First-principles data

According to HISS, Hf₅Ru₄Ni(110) (P4/mmm) (d_slab = 9.0 Å) has a theoretical E_gap of 0.00 eV. According to r2SCAN, Hf₃ZrNi₄Ga₂Sb₂ (C2) has a theoretical E_gap of 0.57 eV. At the PBEsol+DMFT level, Sc₃Ir₂Co (P3̄m1) shows a theoretical E_gap of 0.00 eV. According to r2SCAN, TeSe(010) (P2₁2₁2₁) (d_slab = 9.9 Å) has a theoretical E_gap of 0.00 eV. Experiment gives bulk Se0.5Te0.5 (alloy, P3121) an optical gap of 0.75 eV (approximate, nominal composition, optical absorption). At the LDA level, Cu₂ZnSnS₄ (C2) (remark: doubtful: the gap is so narrow that the bands may be crossed or inverted) shows a theoretical E_gap of 0.13 eV. At the TASK level, Ga₂Al₂P₃As(112̄0) (P3m1) (d_slab = 9.7 Å) shows a theoretical E_gap of 2.42 eV. According to optB86b-vdW, V₂Al₃(110) (P4/m) (d_slab = 8.5 Å) has a theoretical E_gap of 0.00 eV. At the PBEsol level, La₅Ir₂Zn₅(100) (C2/m) (d_slab = 11.5 Å) shows a theoretical E_gap of 0.00 eV. According to PBEsol, the (010) surface of Mn6Co5Ga (Cmmm) (18.1 Å film) has a theoretical E_gap of 0.00 eV. At the HSEsol level, Cu2GeTe3 (Cm) shows a theoretical E_gap of 0.00 eV. At the r2SCAN+rVV10 level, RhNiSi₄ (R3̄m) shows a theoretical E_gap of 0.00 eV. According to HSE06, the (101) surface of Sr5AgZn4 (P4/mmm) (3.7 Å film) has a theoretical E_gap of 0.00 eV. At the HISS level, Sr₂PbSnO₆(010) (P2₁/c) (d_slab = 11.8 Å) shows a theoretical E_gap of 2.70 eV. According to r2SCAN+rVV10, Ca₂CrNbO₆ (P2₁/c) (remark: not the ground state) has a theoretical E_gap of 1.87 eV. According to LDA, Cd₂STe (Pmc2₁) has a theoretical E_gap of 0.39 eV. At the HISS level, an isolated sheet of PdSnSe₄ (C2/m) (4-layer) shows a theoretical E_gap of 0.90 eV. According to HSE06, La₄YGa₅(110) (P4/mmm) (d_slab = 7.8 Å) has a theoretical E_gap of 0.00 eV. At the HSE06 level, In6AlGa3P2As8 (C2) shows a theoretical E_gap of 0.91 eV. At the SG4 level, SnTe₂ (P3̄m1) shows a theoretical E_gap of 0.00 eV. At the optB88-vdW level, L12 TiIr₃ (Pm3̄m) shows a theoretical E_gap of 0.00 eV. According to r2SCAN, BaMnPF (P4/nmm) has a theoretical E_gap of 0.00 eV. At the HISS level, Fe₃Pt(100) (I4/mmm) (d_slab = 5.5 Å) shows a theoretical E_gap of 0.00 eV. At the PBEsol level, Y4In2O (P21/m) shows a theoretical E_gap of 0.00 eV. At the PBEsol level, CmCl₃(0001) (P6₃/m) (d_slab = 8.2 Å) shows a theoretical E_gap of 2.26 eV. At the r2SCAN+D3(BJ) level, a sheet of Nb3Br8 (P-3m1) (1 layer) shows a theoretical E_gap of 0.00 eV. Experiment gives bulk Nb3Br8 (layer-dimerized low-temperature phase, R-3m) an optical gap of 0.37 eV (single crystal, FTIR transmission spectroscopy). According to HSE06, V₄W(112̄0) (R3̄m) (d_slab = 8.5 Å) has a theoretical E_gap of 0.00 eV. At the PBEsol level, the (100) surface of Hf2Ni2Sn (P42/mnm) (3.5 Å film) shows a theoretical E_gap of 0.00 eV. At the SG4 level, a (100)-oriented slab of YZnSn₂ (approx. thickness 9 Å, Si instead of the outermost Sn) shows a theoretical E_gap of 0.00 eV. At the SCAN level, an isolated sheet of PbAt₂ (P6₃mc) (2-layer) shows a theoretical E_gap of 2.06 eV. At the PBEsol level, Y₆FeSn₂(101̄0) (P6̄2m) (d_slab = 13.9 Å) shows a theoretical E_gap of 0.00 eV. At the PBEsol+DMFT level, MnFe₇ (Cmmm) shows a theoretical E_gap of 0.00 eV. According to HSE06, MoNiSi(001) (Pnma) (d_slab = 10.4 Å) has a theoretical E_gap of 0.00 eV.